Computed values

r2SCAN+D3(BJ) gives C2H9N4O4As (Cc) (at 1 GPa) a lattice constant a of 6.601 Å, a density of 2.201 g/cm³, a mean distance to the nearest neighbour of 1.160 Å, a shortest distance from N to its first shell of neighbours of 1.012 Å and a longest distance from N to its first shell of neighbours of 1.037 Å.

DFT (r2SCAN) predicts that H<sub>3</sub>GaNF<sub>3</sub> (Aem2, orthorhombic) has a lattice constant a of 5.453 Å, a lattice constant b of 5.453 Å, a lattice constant c of 9.626 Å, a density of 3.336 g/cm³, a mean distance to the nearest neighbour of 1.460 Å and a shortest distance from F to its first shell of neighbours of 1.858 Å. Experimentally, H3GaNF3 (Aem2) has a = 5.446, b = 5.446, c = 9.866 Å (diffraction, on the paper's own axes).

DFT (PBEsol) gives Sc2IrCo (P4/mmm) (P4/mmm order with 33% unlike pairs) a lattice constant a of 4.427 Å, a lattice constant c of 3.151 Å, a density of 9.172 g/cm³ and a mean distance to the nearest neighbour of 2.702 Å.

DFT (r2SCAN) predicts that Ta<sub>8</sub>Nb<sub>2</sub>Pd (C2/m, monoclinic) (-1.6% uniaxial strain along [010]) has a lattice constant a of 16.77 Å, a lattice constant b of 3.264 Å, a lattice constant c of 7.355 Å, a density of 14.87 g/cm³, a mean distance to the nearest neighbour of 2.834 Å and a shortest distance from Nb to its first shell of neighbours of 2.830 Å.

DFT (r2SCAN) gives Cr<sub>3</sub>Ni (Pm-3n, cubic) a lattice constant a of 4.448 Å, a density of 8.104 g/cm³, a mean distance to the nearest neighbour of 2.289 Å, a shortest distance from Ni to its first shell of neighbours of 2.486 Å and a longest distance from Ni to its first shell of neighbours of 2.486 Å.

hybrid DFT (HSE06) gives zinc metagermanate ilmenite a lattice constant a of 4.967 Å, a lattice constant c of 13.92 Å, a density of 6.231 g/cm³, a mean distance to the nearest neighbour of 1.895 Å, a shortest distance from O to its first shell of neighbours of 1.868 Å and a longest distance from O to its first shell of neighbours of 2.003 Å. Measurements on it find a = 4.957, c = 13.86 Å (ilmenite type, high-pressure phase).

DFT (PBEsol) gives Ga<sub>3</sub>Al<sub>2</sub>N<sub>4</sub>Sb (Cm, monoclinic) (+2% biaxial strain in the (001) plane) a lattice constant a of 11.35 Å, a lattice constant b of 3.292 Å, a lattice constant c of 8.404 Å, a density of 5.426 g/cm³, a mean distance to the nearest neighbour of 2.021 Å and a shortest distance from N to its first shell of neighbours of 1.945 Å.

rVV10 gives C11H17NO3 (P1) (at 2 GPa) a lattice constant a of 5.508 Å, a lattice constant b of 6.227 Å, a lattice constant c of 8.129 Å, a density of 1.473 g/cm³, a mean distance to the nearest neighbour of 1.162 Å and a shortest distance from O to its first shell of neighbours of 1.375 Å.

DFT (r2SCAN) predicts that MoPt2-type VNi<sub>2</sub> (+3.6% biaxial strain in the (001) plane) has a lattice constant a of 2.593 Å, a lattice constant b of 3.658 Å, a lattice constant c of 7.361 Å, a density of 8.007 g/cm³, a mean distance to the nearest neighbour of 2.432 Å and a shortest distance from Ni to its first shell of neighbours of 2.432 Å. In the lab, VNi2 (Immm) shows a = 2.559, b = 3.549, c = 7.641 Å (diffraction, on the paper's own axes).

rev-vdW-DF2 gives H<sub>2</sub>Zn<sub>2</sub>O<sub>3</sub> (P-3m1, trigonal) a lattice constant a of 3.136 Å, a lattice constant c of 7.271 Å, a density of 4.847 g/cm³ and a mean distance to the nearest neighbour of 1.469 Å.

DFT (r2SCAN) gives PtNiAl<sub>2</sub> (Fm-3m, cubic) a lattice constant a of 5.946 Å, a density of 9.723 g/cm³ and a mean distance to the nearest neighbour of 2.575 Å.

r2SCAN+D3(BJ) gives HfPtTe4 (C2/m) a lattice constant a of 14.61 Å, a lattice constant b of 3.968 Å, a lattice constant c of 6.724 Å, a density of 8.333 g/cm³, a mean distance to the nearest neighbour of 2.755 Å and a β of the conventional cell of 115.3 °.

DFT (r2SCAN) predicts that TlCu<sub>2</sub>BiCl<sub>6</sub> (R-3, rhombohedral) has a lattice constant a of 6.910 Å, a density of 4.227 g/cm³ and a mean distance to the nearest neighbour of 2.366 Å.

DFT (r2SCAN) gives TiIn2AlO6 (R3) (-2% biaxial strain in the (0001) plane) a lattice constant a of 5.149 Å, a lattice constant c of 14.03 Å, a density of 6.193 g/cm³, a mean distance to the nearest neighbour of 1.960 Å, a shortest distance from In to its first shell of neighbours of 2.100 Å and a longest distance from In to its first shell of neighbours of 2.295 Å.

DFT (r2SCAN) predicts that ZnMoN2 (P63mc) has a lattice constant a of 2.919 Å, a lattice constant c of 11.43 Å, a density of 7.452 g/cm³ and a mean distance to the nearest neighbour of 1.990 Å.

DFT (r2SCAN) gives MnPdNi (C2/m, monoclinic) (at 5 GPa) a lattice constant a of 9.329 Å, a lattice constant b of 2.792 Å, a lattice constant c of 6.333 Å, a density of 9.387 g/cm³, a mean distance to the nearest neighbour of 2.511 Å and a shortest distance from Mn to its first shell of neighbours of 2.464 Å.